Calculated properties

formula  space group  measured  method  result
Au5Sn  #2  Au5Sn (R32): volume 17.88 Å³/atom (diffraction)  r2SCAN  V/N 18.4 Å³ per atom
Mg3RhPd2Ga3  P-62m  -  r2SCAN  per-atom electron population of the occupied Ga(4p) states 2.5; Ga 4p-band center vs. EF (occupied states) -3.20 eV
La4SnPTe2  #10  -  r²SCAN+rVV10  imaginary part of the interband dielectric function at 0.5 eV 1.9; imaginary part of the interband dielectric function at 0.75 eV 2.1; imaginary part of the interband dielectric function at 1 eV 4.7; imaginary part of the interband dielectric function at 1.25 eV 8.0; imaginary part of the interband dielectric function at 1.5 eV 8.3; imaginary part of the interband dielectric function at 2 eV 6.1
potassium tetrachlorogallate  #62  -  r²SCAN+rVV10  electron effective mass mn* (density of states) 0.59 m_0; NC (300 K) 1.1e+19 per cm³; energy of the next conduction band above the lowest one 0.23 eV; effective hole mass 5.6 m_0; DOS effective mass m*_DOS (holes) 11 m_0; effective density of states in the valence band at 300 K 8.6e+20 per cm³
Na3NpO4(OH)2·2H2O  #14  -  r2SCAN  energy of the next conduction band above the lowest one 0.00 eV; effective hole mass 5.7 m_0; DOS effective mass m*_DOS (holes) 5.0 m_0; effective density of states in the valence band at 300 K 2.8e+20 per cm³; ΔE(VB1–VB2) 0.08 eV
Lu6RuO12  #148  -  r2SCAN  logarithmic derivative of the magnetic moment with respect to volume -3.17; K 162 GPa
Sc2ZnIn  #123  -  r2SCAN  ρλ along the worst axis 16.1 ×10⁻¹⁶ Ω m²
PdIrO4  #10  -  r2SCAN  Ir-projected spin moment magnitude from a calculation with spin-orbit coupling 0.37 Bohr magnetons
C16H12CuN4O4  C2/c  -  r²SCAN+rVV10 shifted to the HSE06 gap  absorption threshold for vertical transitions at α = 1 μm⁻¹ 3.54 eV; calculated absorption onset relative to the band gap 0.04 eV; absorption threshold for vertical transitions at α = 10 μm⁻¹ 5.60 eV; direct contribution to the absorption coefficient at 589 nm 0.00 per μm; limiting efficiency of a 0.5-micrometre-thick solar cell based on the direct absorption spectrum 0.9 %
V4Ni2P3  Amm2  -  r2SCAN  formation energy from the elements -0.83 eV atom⁻¹
Tl4BiF7  #12  -  r²SCAN+rVV10  DOS effective mass m*_DOS (holes) 6.0 m_0; effective density of states in the valence band at 300 K 3.7e+20 per cm³; ΔE(VB1–VB2) 0.14 eV
Co2ZrIn  P63/mmc  -  r²SCAN + spin-orbit coupling  orbital moment μL of Co for spins parallel to the a axis 0.063 Bohr magnetons; Co orbital moment for magnetization along the c axis 0.057 Bohr magnetons
ordered ScIn0.5Al0.5  #65  -  r2SCAN  In quadrupolar coupling magnitude 236 MHz; max. NQR freq. (In) 39.2 MHz; EFG tensor eigenvalue Vzz for Al -2.54 ×10²¹ V/m²; quadrupole asymmetry parameter for aluminum 0.16; Al quadrupolar coupling magnitude 8.99 MHz; max. NQR freq. (Al) 2.68 MHz
Cs2Bi2SnS6  C2/m  -  r²SCAN+rVV10  electron effective mass mn* (density of states) 1.4 m_0; NC (300 K) 4.2e+19 per cm³; energy of the next conduction band above the lowest one 1.18 eV; effective hole mass 0.85 m_0; DOS effective mass m*_DOS (holes) 3.2 m_0; effective density of states in the valence band at 300 K 1.5e+20 per cm³
Co2NiZnN  #123  -  r2SCAN  EFG tensor eigenvalue Vzz for N 0.99 ×10²¹ V/m²; quadrupole asymmetry parameter for nitrogen 0.00; N quadrupolar coupling magnitude 0.487 MHz; max. NQR freq. (N) 0.365 MHz
zinc tantalate  #150  -  r2SCAN  shear modulus G 101 GPa; E 263 GPa; Poisson's ratio 0.30; D_calc 8.69 g cm⁻³; K 219 GPa; universal anisotropic index 0.16